[PBEsol] intermetallic Co3Pt2Ni4 (C2/m, no. 12): formation energy = -0.04 eV per atom
[PBEsol] Ti4GeSb7 (Pm, no. 6): density of states within about 0.4 eV of the Fermi level = 0.407 states/eV per atom
[PBEsol] Cs2UI4Br2 (I4/mmm): formation energy = -1.47 eV per atom
[r²SCAN] (110) intermetallic Gd2AgZn surface (P4/mmm, no. 123), 5.1 Å film: work function = 3.32 eV
[HSE03] SrAgZnSi2 (I-4m2), (100) surface, 6.4 Å film: calculated band gap = 0.00 eV
[PBEsol] barium hafnium titanium oxide Ba4Hf3TiO12 (Amm2, no. 38), neutral antisite Hf on the Ba sublattice (site 1 of 2), 40-atom cell (remark: doubtful: the moment doesn't fit the electron count, so bands are partly filled on this k-mesh): net spin moment of the cell = 1.875 μB, largest spin moment on one atom = 0.448 μB
[rev-vdW-DF2] strontium calcium magnesium germanide SrCaMg8Ge6 (I4/mmm, no. 139): calculated band gap = 0.00 eV
[PET-MAD-S 1.6 (machine-learned potential)] rubidium yttrium indium iodide RbYIn2I6 (R3, no. 146): volume = 47.9 Å³ per atom
[PBEsol] (110) intermetallic Mo5Ir4Ni surface (P4/mmm, no. 123), 7.7 Å film: surface energy = 3.39 J/m²
[MS-B86bl] intermetallic Y3Pd2Al (P4/mmm, no. 123): density of states within about 0.2 eV of the Fermi level = 0.600 states/eV per atom
[r²SCAN] vanadium indium boride V5InB2 (Immm, no. 71): calculated band gap = 0.00 eV
[PBEsol] radium hafnium sulfide RaHfS3 (Amm2, no. 38), neutral O at an interstitial site, 30-atom cell, from the pure elements: formation energy = -1.26 eV
[PET-MAD-S 1.6 (machine-learned potential)] tantalum tungsten carbide Ta2W3C5 (P-6m2, no. 187): bulk modulus = 291 GPa
[PBEsol] lithium strontium niobium oxide Li3SrNb4O12 (Im-3, no. 204), neutral Li vacancy defect, 40-atom cell, from the pure elements: formation energy = 2.21 eV
[BEEF-vdW] (110) intermetallic Mg5Pd4Sn surface (P4/mmm, no. 123), 6.6 Å film (remark: doubtful: it includes the strain energy of another functional's geometry): surface energy = 0.96 J/m²
[LDA] yttrium nickel arsenide Y2NiAs2 (P63/mmc, no. 194): calculated band gap = 0.00 eV
[HSE06] Li2ZnGeSe4 (Pc): lattice constant a = 6.600 Å, lattice constant b = 6.907 Å, lattice constant c = 10.57 Å; vs measured: a = 6.551, b = 6.859 Å (single crystal, 296 K, single-crystal X-ray diffraction, on the paper's own axes)
[r²SCAN+rVV10] intermetallic La2Ir2Ni (Immm, no. 71): calculated band gap = 0.00 eV
[HSE06] (11-20) Sr2AsI surface (R-3m, no. 166), 4.6 Å film: calculated band gap = 1.82 eV
[GAM] In3AlNPAs2 (Pmm2, no. 25): calculated band gap = 0.00 eV
[HSE06+D3(BJ)] Bi5SbTe9 (P3m1, no. 156): calculated widest gap near the Fermi level = 0.756 eV, calculated gap between filled and empty levels = 0.756 eV
[HSE06] (001) SbVO4 surface (P21/c, no. 14), 10.3 Å film (remark: not the ground state): magnetic moment = 0.17 μB per atom
[PBEsol] indium gallium arsenide In3Ga2As5 (C2, no. 5), (100)-oriented surface, 18.7 Å film: ionization energy = 4.53 eV
[PBEsol] CaInB2O6 (R-3), Si substituting for B, 1 in 8: substitution energy = -1.86 eV
[PBEsol] Zn3CdS3Se (Pmm2, no. 25), neutral Zn vacancy defect (site 3 of 3), 32-atom cell (remark: doubtful: the moment doesn't fit the electron count, so bands are partly filled on this k-mesh): net spin moment of the cell = 0.786 μB, largest spin moment on one atom = 0.097 μB
[r²SCAN] Pd12AuBi3 (P4/mmm), Cu substituting for Pd (site 2 of 5), 1 in 24: lattice constant a = 4.079 Å, lattice constant c = 16.11 Å, mean distance from the doped site to its 12 nearest neighbours = 2.843 Å, change in volume per atom = -0.312 %
[r²SCAN] PdCu5 (Cmmm), Pt substituting for Cu (site 1 of 3), 1 in 30: density of states within about 0.4 eV of the Fermi level = 0.311 states/eV per atom
[PBEsol+SOC] UTi2O6 (C2/m), (110) surface, 6.8 Å film: ionization energy = 4.04 eV
[SCAN+rVV10] palladium tin sulfide PdSnS (P213, no. 198) (remark: doubtful: the gap is so narrow that the bands may be inverted): hole mass (harmonic mean over directions) = 0.395 m_e
[PBEsol+DMFT] intermetallic Ti4Ag5Au (Amm2, no. 38): calculated band gap = 0.00 eV
[HSE06] intermetallic La3Pt4Ga4 (Immm, no. 71): volume = 21.2 Å³ per atom
[r²SCAN] FrSbO3 (P-1, no. 2), neutral Sb vacancy defect, 30-atom cell, from the pure elements (remark: doubtful: the cell isn't fully relaxed): formation energy = 13.05 eV